| crystal | symmetry | case | observed | method | remark | result |
|---|---|---|---|---|---|---|
| tetragonal Ag2SmGe2 | I4/mmm | under biaxial strain of +1% in the (001) plane | - | mTASK | - | DOS within ~0.2 eV of EF 1.248 states/eV per atom; spin polarization ratio near the Fermi energy 80.20 %; largest single-site spin moment (m_max) 5.481 μB |
| pyrochlore V2Lu2O7 | - | at a pressure of 6 GPa | - | GGA-PBEsol | - | calculated E_gap 0.00 eV |
| urea (CH4N2O) | P-421m | - | optical gap = 6.18 eV (optical data) | QSGW | - | calculated lowest direct band-gap energy E_dir 8.978 eV |
| In2SnSi3O11 | P1 | - | - | MACE-MPA-0+D3(BJ) (machine-learned potential) | - | heat of formation -2.28 eV atom⁻¹ |
| TiFePb | P63/mmc | - | - | GGA-PBEsol | not the ground state; doubtful | magnetization M 0.34 μB/atom |
| rhombohedral Ru6Ir | R-3m | - | - | GGA-PBEsol | - | DOS within ~0.2 eV of EF 1.013 states/eV per atom |
| monoclinic PdPtSe3S | C2/m | 46% unlike-species pairs, P-1 ordering | - | PBEsol+DMFT | - | largest persistent d-electron local moment in the paramagnet 0.050 μB; maximum equal-time d-shell moment 0.959 μB; quasiparticle mass enhancement 1.028 |
| triclinic C4H8N2O2Se | P-1 | - | - | HSE06+D3 | - | volume 9.9 Å3/atom |
| monoclinic In3Al3Ga4P4Sb6 | Cm | - | - | MS1 | - | calculated E_gap 0.32 eV |
| rhombohedral HfTi2CrN4 | R3m | - | - | GGA-PBEsol | - | magnetization M 0.26 μB/atom |
| monoclinic AlInCl6 | C2 | [100] axis strained uniaxially by +1% | - | rev-vdW-DF2 | - | median of the optical transition energies 8.880 eV; strain energy per atom 0.201 meV/atom; uniaxial normal stress (compression negative) 0.433 GPa |
| trigonal Ni2Sn3 | P-3m1 | - | - | r2SCAN meta-GGA | - | DOS within ~0.2 eV of EF 0.512 states/eV per atom |
| tetragonal CrBaS2 | P4/nmm | +3% (001) biaxial strain, out-of-plane dimension fixed | - | r2SCAN+SOC | - | DOS within ~0.2 eV of EF 0.159 states/eV per atom; largest single-site spin moment (m_max) 3.663 μB; largest magnitude of the atomic orbital moment μL 0.021 μB |
| monoclinic Mn2V6Hf | C2/m | - | - | HISS | - | DOS within ~0.2 eV of EF 0.505 states/eV per atom |
| trigonal V2TiSrO8 | P-3m1 | under biaxial strain of +2.4% in the (11-20) plane | - | HSE06 hybrid DFT | - | calculated lowest direct band-gap energy E_dir 3.735 eV; strain energy per atom 6.151 meV/atom; average in-plane normal stress (+ tensile, − compressive) 2.947 GPa |
| tetragonal Ru3WCu2Ti2 | P4mm | in the Ta2Ti2WRu3 lattice | - | GGA-PBEsol | - | elastic modulus C44 74.17 GPa; Poisson's ratio (Hill) 0.254; polycrystalline longitudinal sound velocity 4.337 km/s; vt (polycrystal) 2.492 km/s; ΘD (elastic) 332.9 K |